Computed values

Task: estimate the DFT (r2SCAN) result for monoclinic Bi1 Cu1 H4 O4 (No. 10) (remark: doubtful).
Answer: density of states within about 0.2 eV of the Fermi level 0.127 states/eV per atom

Q: What does DFT (PBE) give for tetragonal Al1 Hf2 K1 O6 (No. 123)?
A: The volume is 13.5 Å³ per atom.

Measurements on RbNiCl3 (P63/mmc) find a volume of 24.74 Å³/atom (diffraction).
Task: estimate the DFT (r2SCAN) result for hexagonal perovskite rubidium nickel chloride.
Answer: volume 24.9 Å³ per atom

Q: What does DFT (PBEsol) give for RhNi (R-3m) (on the lattice of CoNi)?
A: The computed band gap is 0.00 eV.